Q: What does MACE-MPA-0 (machine-learned potential) give for trigonal LaMn2SbBi (P3m1, #156)?
A: The formation energy per atom is -0.17 eV atom⁻¹.

Q: What does GLLB-SC give for hexagonal lithium zinc antimonide (P6_3mc, #186) (remark: doubtful)?
A: The average electron effective mass is 0.13 m0.

Task: estimate the DFT-HSE06 result for Al3B5N8 (Pmm2) (at 1 GPa).
Answer: calculated bandgap 4.17 eV

Q: What does DFT-PBE give for tetragonal Ta4CoP (P4/mcc, #124)?
A: The maximum atom-resolved spin moment is 0.000 μB.

Task: estimate the PET-OMat-S (machine-learned potential) result for InGa3N4 (Amm2).
Answer: formation energy per atom -0.32 eV atom⁻¹

Task: estimate the GFN1-xTB (tight binding) result for cubic CdZnGa4O8 (F-43m, #216) (pressure: 5 GPa).
Answer: V/N 11.3 Å³/atom

Measurements on unstrained Cd4SiS6 (monoclinic, Cc) find a band gap of 2.75 eV.
Task: estimate the PBE+D4 result for monoclinic Cd4SiS6 (Cc, #9) (shear strain of +1.5% between the [010] and [001] directions).
Answer: calculated Eg^dir 1.562 eV

Task: estimate the MACE-MPA-0 (machine-learned potential) result for tetragonal MgTiCo6C2 (P4/mmm, #123) ([100] axis strained uniaxially by -1%).
Answer: E(ε) − E(0) 1.037 meV/atom and uniaxial stress (tension positive) -3.150 GPa

Q: What does MACE-MPA-0 (machine-learned potential) give for monoclinic TiGeSiO6 (P2, #3) ([001] axis strained uniaxially by -2.4%)?
A: The V/N is 16.9 Å³/atom.

Task: estimate the RPBE result for orthorhombic TiWAl4 (Amm2, #38) (+2% axial strain along [001] at fixed cross-section).
Answer: DOS near EF (about ±0.2 eV) 0.618 states/eV per atom

Q: What does PET-MAD-S 1.6 (machine-learned potential) give for monoclinic Sn2Ge3S2Te3 (Cm, #8) ([010] axis strained uniaxially by -1.6%)?
A: The V/N is 27.2 Å³/atom.

Q: What does PW91 give for tetragonal Fe3Co2Ni7 (P-4m2, #115) (-1.2% biaxial strain parallel to (001))?
A: The total magnetic moment per atom is 1.34 μ_B/atom.

Task: estimate the PBE+D3(BJ) result for rhombohedral InGaS2 (R3m, #160) (in the unit cell of InGaSe2).
Answer: calculated Eg^dir 0.497 eV

Task: estimate the GFN1-xTB (tight binding) result for trigonal In6NAs5 (P3m1, #156).
Answer: V/N 25.8 Å³/atom

Task: estimate the CHGNet 0.3.0 (machine-learned potential) result for HfZrPdPtSi2 (Pmc21) (+1.6% biaxial strain in the (010) plane).
Answer: E(ε) − E(0) 2.132 meV/atom and average of the two in-plane principal stresses (tension taken as positive) 1.301 GPa

Task: estimate the DFT-PBE result for monoclinic Pd2GeSi (P2_1/m, #11).
Answer: V/N 15.9 Å³/atom

In the lab, unstrained Li8PbO6 (R-3) shows a volume of 9.24 Å³/atom (diffraction).
Q: What does WC give for rhombohedral octalithium plumbate (R-3, #148) ([0001] axis strained uniaxially by -1.6%)?
A: The V/N is 9.4 Å³/atom.

Task: estimate the DFT-PBEsol result for L12 CoNi3 (Pm-3m).
Answer: Debye temperature derived from elastic moduli 522.2 K

Task: estimate the DFT-PBE result for cubic Sc3BSn (Pm-3m, #221) ([111] axis strained uniaxially by -2%).
Answer: E(ε) − E(0) 3.837 meV/atom and uniaxial stress (tension positive) -3.007 GPa

Q: What does DFT-PBEsol give for rhombohedral Al3GaO6 (R-3, #148)?
A: The V/N is 8.9 Å³/atom.

Task: estimate the WC result for tetragonal ScInN2 (P4/mmm, #123) ([001] axis strained uniaxially by +1.5%).
Answer: directionally averaged hole effective mass (harmonic mean) 0.510 m0

Q: What does MACE-MPA-0 (machine-learned potential) give for rhombohedral Hf5C2N3 (R-3m, #166)?
A: The V/N is 11.9 Å³/atom.

Task: estimate the DFT (LDA) result for cubic Cs2AgYCl6 (Fm-3m, #225).
Answer: V/N 28.0 Å³/atom

Q: What does PBE+U give for KCoZr2F11 (C2/m)?
A: The V/N is 15.8 Å³/atom.